Calculated properties

Within HSE06 hybrid DFT, neutral interstitial O (O_i) in AlGa6AsSb6 (R3m) (simulation box of 42 atoms) is found to have a density of states within about 0.4 eV of the Fermi level of 0.103 states/eV per atom.
A (11-20) slab of PbCoRuO6 (P312) (7.6 Å thick film) was studied in r2SCAN meta-GGA (remark: doubtful), where its ionization energy equals 6.21 eV.
Within HSE06 hybrid DFT, MgCdZn2O4 (I-4) is found to have a theoretical widest gap near the Fermi level of 2.476 eV and a theoretical gap between filled and empty levels of 2.476 eV.
Within DFT (PBEsol), Ge replacing Al (GeAl) in AlLaO3 (Imma) (12.5% Ge-doped) is found to have a theoretical widest gap near the Fermi level of 3.663 eV and a theoretical gap between filled and empty levels of 0.000 eV. As measured, undoped AlLaO3 (R-3c) has a band gap of 5.6 eV (single crystal, optical measurement).